Simulation summary

Q: What does HSE06 give for Lu2Ti2O7 (C2/m) (-3% uniaxial strain along [001])?
A: The minimum optical phonon frequency ω_min at the Γ point (imaginary modes negative) is 103.3 cm-1.

Task: estimate the PBEsol result for CdGa₄Bi₄Te (No. 160).
Answer: minimum optical phonon frequency ω_min at the Γ point (imaginary modes negative) 21.14 cm-1

Task: estimate the PBEsol result for MgZnO₂ (No. 160) ((0001) plane strained biaxially by -2%).
Answer: minimum optical phonon frequency ω_min at the Γ point (imaginary modes negative) 107.9 cm-1, average lattice thermal conductivity at 300 K 42.76 W m-1 K-1, phonon thermal conductivity perpendicular to the c-axis at 300 K 48.15 W m-1 K-1, lattice thermal conductivity in the c direction at 300 K 31.99 W m-1 K-1 and average lattice thermal conductivity of the isotopically pure crystal at 300 K 46.77 W m-1 K-1

Task: estimate the r²SCAN result for Mn₃HgS₃Te (No. 25) (in the unit cell of Mg₃HgS₃Te).
Answer: minimum optical phonon frequency ω_min at the Γ point (imaginary modes negative) 20.88 cm-1

Task: estimate the r²SCAN result for lutetium sesquioxide (No. 148).
Answer: minimum optical phonon frequency ω_min at the Γ point (imaginary modes negative) 100.6 cm-1, average lattice thermal conductivity at 300 K 10.79 W m-1 K-1, phonon thermal conductivity perpendicular to the c-axis at 300 K 12.42 W m-1 K-1, lattice thermal conductivity in the c direction at 300 K 7.535 W m-1 K-1 and average lattice thermal conductivity of the isotopically pure crystal at 300 K 10.79 W m-1 K-1
As measured, Lu2O3 (Ia-3) has a thermal conductivity of 12.2 W/(m K) (295 K). As measured, Lu2O3 (bixbyite, Ia-3) has a thermal conductivity of 12.6 W/(m K).

Task: estimate the MACE-MPA-0 (machine-learned potential) result for Ca₂RhCuGa (No. 44).
Answer: minimum optical phonon frequency ω_min at the Γ point (imaginary modes negative) 82.93 cm-1

Task: estimate the PET-MAD-S 1.6 (machine-learned potential) result for stannite Cu2CdSnSe4 (I-42m) (+3% uniaxial strain along [001]).
Answer: minimum optical phonon frequency ω_min at the Γ point (imaginary modes negative) 52.13 cm-1

Task: estimate the PET-OMAD-S+D3(BJ) (machine-learned potential) result for Ti₂Sn₃S₇Se₃ (No. 156) (ε_[112̄0] = -0.75%, uniaxial) (remark: doubtful).
Answer: minimum optical phonon frequency ω_min at the Γ point (imaginary modes negative) 20.43 cm-1

Q: What does PBEsol give for InAl₃Sb₂P₂ (No. 156)?
A: The minimum optical phonon frequency ω_min at the Γ point (imaginary modes negative) is 37.98 cm-1.

Q: What does HSE12s give for orthorhombic VIr (ε_[010] = +2.4%, uniaxial)?
A: The minimum optical phonon frequency ω_min at the Γ point (imaginary modes negative) is 128.7 cm-1.

Q: What does PET-OMat-S (machine-learned potential) give for Nb₃B₄ (No. 71) ([010]–[001] shear strain: +4.5%)?
A: The minimum optical phonon frequency ω_min at the Γ point (imaginary modes negative) is 189.4 cm-1.

Q: What does PET-OMAD-S (machine-learned potential) give for MgZnSe₂ (No. 122)?
A: The minimum optical phonon frequency ω_min at the Γ point (imaginary modes negative) is 67.33 cm-1, the average lattice thermal conductivity at 300 K is 10.13 W m-1 K-1, the phonon thermal conductivity perpendicular to the c-axis at 300 K is 10.20 W m-1 K-1, the lattice thermal conductivity in the c direction at 300 K is 10.00 W m-1 K-1 and the average lattice thermal conductivity of the isotopically pure crystal at 300 K is 10.48 W m-1 K-1.

Q: What does PBEsol give for CuInO2 (R-3m) (on the lattice of CuTlO2)?
A: The minimum optical phonon frequency ω_min at the Γ point (imaginary modes negative) is 118.8 cm-1.

Q: What does rVV10 give for tantalum(IV) oxide (No. 164)?
A: The minimum optical phonon frequency ω_min at the Γ point (imaginary modes negative) is 299.3 cm-1.

Q: What does PBEsol give for Fe₂Mn₃Ni (No. 12) (remark: not the ground state; doubtful)?
A: The minimum optical phonon frequency ω_min at the Γ point (imaginary modes negative) is 173.2 cm-1.

Task: estimate the LDA result for CrSn₄ (No. 229) (in the unit cell of CrAl₄).
Answer: minimum optical phonon frequency ω_min at the Γ point (imaginary modes negative) -68.50 cm-1

Q: What does PBEsol give for Ag2SI4 (I4/m)?
A: The minimum optical phonon frequency ω_min at the Γ point (imaginary modes negative) is 34.11 cm-1, the average ε∞ is 8.164 and the directionally averaged long-wavelength refractive index is 2.857.

Q: What does HSE06 give for Sr₂Ru₄Si₂AsP (No. 38)?
A: The minimum optical phonon frequency ω_min at the Γ point (imaginary modes negative) is 117.6 cm-1.

Task: estimate the PET-MAD-S 1.6 (machine-learned potential) result for CdY2Ag (P4/mmm) (on the lattice of MgY2Ag).
Answer: minimum optical phonon frequency ω_min at the Γ point (imaginary modes negative) 79.52 cm-1

Q: What does PBEsol give for In₅GaAs₃Bi₃ (No. 156)?
A: The minimum optical phonon frequency ω_min at the Γ point (imaginary modes negative) is 17.19 cm-1.

Task: estimate the EAM (force field) result for MoPt₂Au (No. 123).
Answer: minimum optical phonon frequency ω_min at the Γ point (imaginary modes negative) 65.39 cm-1

Task: estimate the PET-OMat-S (machine-learned potential) result for In4GaAsSb4 (Imm2) (-1.2% biaxial strain in the (001) plane).
Answer: minimum optical phonon frequency ω_min at the Γ point (imaginary modes negative) 33.45 cm-1

Task: estimate the r²SCAN result for delta-Al₃Ni₂ (ε_[112̄0] = -1%, uniaxial).
Answer: minimum optical phonon frequency ω_min at the Γ point (imaginary modes negative) 208.1 cm-1

Task: estimate the r²SCAN result for AlBP2 (P-4m2) (at 4 GPa).
Answer: minimum optical phonon frequency ω_min at the Γ point (imaginary modes negative) 196.4 cm-1